DFT results

Formula & Space group & Case & experimental value & Theory & Remark & Result \\
\hline
sulfur dioxide & Aea2 & at 1.5 gigapascals & - & HSE12s & - & computed lowest direct band-gap energy E$_{dir}$ 5.220 eV; directional harmonic mean hole mass ⟨1/m$_{h}$*⟩⁻¹ 1.655 mₑ \\
double perovskite LiLa$_{2}$NbO$_{6}$ & - & - & - & B1WC & - & computed lowest direct band-gap energy E$_{dir}$ 5.058 eV \\
GeBiSe$_{3}$ & R-3 & - & - & B1WC & - & computed lowest direct band-gap energy E$_{dir}$ 1.046 eV \\
Cd$_{3}$Al$_{2}$O$_{6}$ (cadmium aluminum oxide) & R3m & lattice fixed to that of Mg$_{3}$Al$_{2}$O$_{6}$ & - & DFT (LDA) & - & computed lowest direct band-gap energy E$_{dir}$ 0.403 eV \\
BaCa$_{3}$Ge$_{4}$O$_{12}$ & Pm & -2.4% equibiaxial strain in (100) & - & DFT-HSE06 & - & computed lowest direct band-gap energy E$_{dir}$ 3.310 eV \\
Pb$_{4}$Sn$_{2}$Se$_{5}$Te & P3m1 & under +3.6% shear between [1-100] and [11-20] & - & HISS & - & computed lowest direct band-gap energy E$_{dir}$ 0.417 eV \\
Li$_{2}$MgCdSb$_{2}$ (lithium magnesium cadmium antimonide) & P-4m2 & - & - & DFT-HSE06 & - & computed lowest direct band-gap energy E$_{dir}$ 1.592 eV; directional harmonic mean hole mass ⟨1/m$_{h}$*⟩⁻¹ 0.208 mₑ \\
CdZn$_{3}$Se$_{3}$Te & R3m & - & - & DFT-HSE06 & - & computed lowest direct band-gap energy E$_{dir}$ 1.569 eV \\
Zn$_{4}$S$_{2}$SeTe & P3m1 & -1% [0001] uniaxial strain & - & PBEsol+D3(BJ) & - & computed lowest direct band-gap energy E$_{dir}$ 0.269 eV \\
lutetium oxyfluoride & R-3m & - & - & DFT-HSE06 & - & computed lowest direct band-gap energy E$_{dir}$ 7.059 eV \\
MgZnPbCrO6 & R3 & - & - & DFT-HSE06 & - & computed lowest direct band-gap energy E$_{dir}$ 1.383 eV \\
TeBr & P-1 & - & - & GW (G₀W₀@PBE) & - & computed lowest direct band-gap energy E$_{dir}$ 1.663 eV \\
Ag$_{2}$CdSiO$_{4}$ & I-4 & - & - & DFT-r2SCAN & - & computed lowest direct band-gap energy E$_{dir}$ 1.000 eV \\
Bi2TeO6 & Cmce & +2% uniaxial strain along [010] & - & DFT-HSE06 & - & computed lowest direct band-gap energy E$_{dir}$ 2.857 eV \\
LiPAsN & I212121 & - & - & BEEF-vdW & - & computed lowest direct band-gap energy E$_{dir}$ 1.283 eV \\
C$_{2}$H$_{4}$N$_{2}$O$_{2}$ & P2$_{1}$/c & - & - & MN12-SX & - & computed lowest direct band-gap energy E$_{dir}$ 4.844 eV \\
wolframite indium tantalate & - & -1% [100] uniaxial strain & - & HSE06@PBE & - & computed lowest direct band-gap energy E$_{dir}$ 5.667 eV \\
Y$_{3}$ScO$_{6}$ (yttrium scandium oxide) & R-3 & - & - & DD-r²SCANH & - & computed lowest direct band-gap energy E$_{dir}$ 7.178 eV \\
spinel CdGa2O4 & Fd-3m & at 4 GPa & CdGa2O4 (Fd-3m) at ambient pressure: band gap 3.5 eV (powder, diffuse reflectance) & HLE17 & - & computed lowest direct band-gap energy E$_{dir}$ 2.961 eV \\
K$_{7}$NaO$_{4}$ (potassium sodium oxide) & Imm2 & - & - & DFT-r2SCAN & - & computed lowest direct band-gap energy E$_{dir}$ 1.062 eV \\
Zr$_{2}$Hf$_{2}$S$_{7}$Se & Cm & at 8 gigapascals & - & DFT-r2SCAN & - & computed lowest direct band-gap energy E$_{dir}$ 0.261 eV \\
KAlSe$_{2}$ (potassium aluminum selenide) & I4/mcm & - & - & DFT-HSE06 & - & computed lowest direct band-gap energy E$_{dir}$ 4.049 eV \\
Ag2Al2S3Te & C2 & +1.6% uniaxial strain along [001] & - & DFT-HSE06 & - & computed lowest direct band-gap energy E$_{dir}$ 2.662 eV; E$_{strained}$ − E$_{unstrained}$ 0.721 meV per atom; uniaxial stress σ (positive in tension) 0.634 GPa \\
Ge$_{5}$Se$_{4}$Te & I4/mmm & - & - & DFT-PBEsol & doubtful: the gap is so narrow that the bands may be crossed or inverted & computed lowest direct band-gap energy E$_{dir}$ 0.073 eV \\
A-type yttrium oxide & - & - & Y2O3 (Ia-3): band gap 5.6 eV (approximate) & QSGW & - & computed lowest direct band-gap energy E$_{dir}$ 7.314 eV \\
BaCu$_{2}$O$_{2}$ (barium copper oxide) & I4$_{1}$/amd & - & - & TPSS & - & computed lowest direct band-gap energy E$_{dir}$ 1.391 eV \\
Zr$_{2}$N$_{2}$Te & Immm & - & - & DFT-r2SCAN & - & computed lowest direct band-gap energy E$_{dir}$ 0.871 eV \\
Ga2Al5Sb7 & R3m & +2% biaxial strain in the (0001) plane, other dimensions held & - & DFT-r2SCAN & - & computed lowest direct band-gap energy E$_{dir}$ 0.623 eV \\
Mn$_{2}$GeSe$_{4}$ & I-42m & -0.8% [001] uniaxial strain & - & HSE12s & - & computed lowest direct band-gap energy E$_{dir}$ 2.440 eV; maximum local spin moment 4.445 μB \\
silver aluminum sulfide & R3m & - & AgAlS2 (I-42d): band gap 3.13 eV (single crystal, room-temperature gap) & DFT (LDA) & - & computed lowest direct band-gap energy E$_{dir}$ 1.770 eV \\
InGaAlSb$_{3}$ (indium gallium aluminum antimonide) & Cm & -3% [001] uniaxial strain & - & DFT-HSE06 & doubtful: the k-mesh, or the interpolation on it, may be too coarse & computed lowest direct band-gap energy E$_{dir}$ 0.978 eV \\
C$_{22}$H$_{8}$NiO$_{6}$S$_{12}$ & P2$_{1}$/c & - & - & HSE06+D3(BJ) & - & computed lowest direct band-gap energy E$_{dir}$ 0.846 eV \\